First-principles data

r2SCAN+D3(BJ) run on Hf2PtSe3Te3 (Cm), uniaxial [010] strain of -1% (remark: without LO-TO splitting) finished: highest optical phonon frequency at Γ = 217 1/cm
vdW-DF3-opt2 run on BaSi2 (P4332) (remark: without LO-TO splitting) finished: highest optical phonon frequency at Γ = 356 1/cm [lab value: BaSi2 (orthorhombic, Pnma): highest zone-centre phonon 486 cm⁻¹ (film, Raman microscopy)]
DFT-LDA run on YAgTe2 (P-3m1) (remark: without LO-TO splitting) finished: highest optical phonon frequency at Γ = 182 1/cm
GGA-PBEsol run on ordered Cu5Sn0.5Ge0.5 (C2/m), at 3 GPa (remark: without LO-TO splitting) finished: highest optical phonon frequency at Γ = 255 1/cm